First-principles data

Formula & Symmetry & Case & Method & Result & observed \\
\hline
double perovskite Sr2CrSbO6 & C2/m & - & r2SCAN+U & formation energy -2.62 eV/atom & - \\
rhombohedral CaZnNF & R-3m & element: Zn & r2SCAN, harmonic & lowest optical phonon at Γ (negative if imaginary) by r2SCAN 126 cm⁻¹; highest phonon at Γ without the LO shift by r2SCAN 491 cm⁻¹; lowest phonon among the waves that double the cell (negative if imaginary) by r2SCAN 59 cm⁻¹; most imaginary phonon (negative, or 0 if there is none) by r2SCAN 0 cm⁻¹; top of the phonon spectrum by r2SCAN 541 cm⁻¹; mean phonon frequency by r2SCAN 276 cm⁻¹ & - \\
EuCuCl4 & Fddd & - & r2SCAN+rVV10 & volume 24.6 Å³/atom & - \\
tetragonal La2Au2Cd & P4/mbm & - & r2SCAN+rVV10 & volume 26.2 Å³/atom & - \\
RhIr8Pt & P4/m & - & r2SCAN meta-GGA & formation energy 0.02 eV/atom & - \\
tetragonal AgGaS2 & - & - & a calculation of effective masses (r2SCAN on HSE06's structure, without spin-orbit coupling) & hole mass in the lightest direction 0.75 mₑ; hole mass in the heaviest direction 1.33 mₑ; holes' distance to the next band at their edge 0.27 eV; least vertical distance from the electrons' band to the next, near its edge, in r2SCAN 1.57 eV; holes' least distance to the next band, among the states near their edge 0.20 eV & - \\
trigonal LuWSe2Br3 & P3 & - & r2SCAN+rVV10 & computed Kane energy of the transition across the least direct gap 3.02 eV & - \\
orthorhombic InTiTaN4 & Ima2 & - & r2SCAN meta-GGA & electronic permittivity 9.66; lowest optical vibration at Γ 24 cm⁻¹; highest vibration at Γ, with the longitudinal shift 812 cm⁻¹; mean frequency of the polar vibrations 25 cm⁻¹ & - \\
chalcopyrite ZnSnAs2 & I-42d & - & HSE06 hybrid DFT & computed band gap 0.69 eV & band gap 0.75 eV \\
rhombohedral Li3Pd2Bi2 & R3m & - & DFT (PBEsol) & volume 18.5 Å³/atom & - \\
monoclinic Cs2Y2(SeO5)(SeO4)2 & C2/c & - & r2SCAN, of the electrons alone, at long wavelengths & refractive index 1.660; birefringence 0.083 & - \\
Rb2AuNbS4 & P21/m & - & r2SCAN+rVV10 & formation energy -1.15 eV/atom & - \\
orthorhombic TlPb2BiTe4 & Cmmm & - & r2SCAN+rVV10 & formation energy -0.41 eV/atom & - \\
rhombohedral Li2Mg2In & R-3m & wavelength: 300, thickness: 10 & DFT (PBEsol) & least plasma energy over polarisations 4.65 eV; ratio of the second-greatest to the greatest of the three principal plasma energies 1; reflectance at 300 nm 79 %; plasmonic quality −ε1/ε2 at 300 nm 2.71; lightness L* 89; redness a* -3 & - \\
monoclinic NiGeS & Cc & - & r2SCAN meta-GGA & formation energy -0.32 eV/atom & - \\
Na3YBi2 & Pmn21 & - & r2SCAN+rVV10 & net magnetic moment 0.00 μB/atom & - \\